With GGA-PBE, we obtain for a (001)-oriented Ti2CrSi6 surface (space group C222) (film 12.9 angstroms in thickness) (remark: doubtful) a workfunction of 3.58 eV.
Calculations on a (10-11)-oriented hcp yttrium surface (space group P6_3/mmc) (film 5.4 angstroms in thickness) with r²SCAN yield a workfunction of 3.21 eV. Experiment gives Y (P63/mmc) a work function of 3.1 eV (photoelectric measurement).
With LDA, we obtain for a (101)-oriented surface of Ta2Si (ditantalum silicide) (space group I4/mcm) (film 7.9 angstroms in thickness) a workfunction of 4.03 eV.
With GGA-PBEsol, we obtain for a (110) thin film of W (tungsten) (with a thickness of about 13 Å) a workfunction of 4.94 eV.
With LDA, we obtain for a (110)-oriented B2 CuZn surface (film 8.4 angstroms in thickness) a workfunction of 4.60 eV.
Calculations on a (100)-oriented surface of GaSb (gallium antimonide) (space group I-4m2) (film 11.1 angstroms in thickness) with GGA-PBEsol yield a workfunction of 4.34 eV. In experiments on GaSb (F-43m), the work function is 4 eV (single crystal, (100) face, p-type).
Calculations on a (0001)-oriented Mn3Sn surface (space group P6_3/mmc) (film 4.2 angstroms in thickness) with r²SCAN (remark: doubtful) yield a workfunction of 4.26 eV.
With WC, we obtain for a (11-20)-oriented δ-tungsten mononitride surface (space group P-6m2) (film 14.4 angstroms in thickness) a workfunction of 4.57 eV. In experiments on WN (phase not stated), the work function is 5 eV (capacitor top electrode material).
With GGA-PBE, we obtain for a (100)-oriented BaCa5 surface (space group C2/m) (film 9.8 angstroms in thickness) a workfunction of 2.74 eV.
Calculations on a (110)-oriented tetragonal tungsten disilicide surface (space group I4/mmm) (film 11.4 angstroms in thickness) with PW91 yield a workfunction of 4.33 eV. In experiments on WSi2 (I4/mmm), the work function is 4.7 eV (300 K).
With GGA-PBE, we obtain for a (110)-oriented NiAl4 surface (space group I4/m) (film 8.6 angstroms in thickness) a workfunction of 4.28 eV.
With PBE+D3(BJ), we obtain for a nanosheet of Td-tungsten diselenide (2 monolayers) a workfunction of 4.95 eV. In the lab, WSe2 (P63/mmc) shows a work function of 3.95 eV (monolayer, film, UPS).
Calculations on a (0001)-oriented A7 antimony surface (film 7.4 angstroms in thickness) with GGA-PBEsol yield a workfunction of 4.32 eV. In experiments on Sb (A7, R-3m), the work function is 4.56 eV (photoelectric).
With GGA-PBE, we obtain for a (010)-oriented HfZr2Ni3Al3 surface (space group Amm2) (film 5.9 angstroms in thickness) a workfunction of 3.61 eV.
Calculations on a (001)-oriented Cd3SSe2 surface (space group Immm) (film 5.9 angstroms in thickness) with HSE06 (remark: doubtful) yield a workfunction of 5.10 eV.
With GGA-PBEsol, we obtain for a (10-10)-oriented CaAgP surface (space group P-62m) (film 18.0 angstroms in thickness) (remark: doubtful) a workfunction of 2.50 eV.
Calculations on a (110)-oriented Ti2HgSn surface (space group Pmmm) (film 7.3 angstroms in thickness) with r²SCAN yield a workfunction of 4.24 eV.
Calculations on a (10-10)-oriented TiNbC2 surface (space group R-3m) (film 5.4 angstroms in thickness) with GGA-PBEsol yield a workfunction of 4.08 eV.
With LDA, we obtain for a (001)-oriented Ti2Ag surface (space group I4/mmm) (film 17.8 angstroms in thickness) a workfunction of 4.27 eV.
Calculations on a (110)-oriented rock-salt niobium monocarbide surface (space group Fm-3m) (film 12.6 angstroms in thickness) with RPBE yield a workfunction of 3.70 eV. Experimentally, NbC (Fm-3m) has a work function of 3.8 eV.
Calculations on neutral Cr on the Te site (site 2 of 4) in a sheet of VCr2SeSTe4 (supercell of 27 atoms) with r²SCAN (remark: not the ground state; doubtful) yield a workfunction of 4.95 eV.
Calculations on a (0001)-oriented RuIr2 surface (space group P-3m1) (film 13.4 angstroms in thickness) with GGA-PBEsol yield a workfunction of 5.41 eV.
Calculations on a (110)-oriented half-Heusler YAuSn surface (film 7.0 angstroms in thickness) with r²SCAN yield a workfunction of 4.13 eV.
With GGA-PBEsol, we obtain for the (110) surface of Ta2WRu (space group P4/mmm) (6.7 Å film) a workfunction of 4.72 eV.